Computed values

DFT-r2SCAN run on SnGeBi4Te8 (Cm), 2D sheet, 2 layers (remark: doubtful) finished: workfunction = 5.28 eV
DFT (LDA) run on hexagonal close-packed zinc(0001), 10.2 Å film finished: workfunction = 4.53 eV [measured: work function = 4.4 eV (single crystal, (0001) face, photoemission)]
DFT-PBE run on Pd2GeSi(100) (Pmn21), 8.7 Å film finished: workfunction = 4.57 eV
DFT-PBE run on ZrSi2, (001) film, about 9 Å thick finished: workfunction = 4.30 eV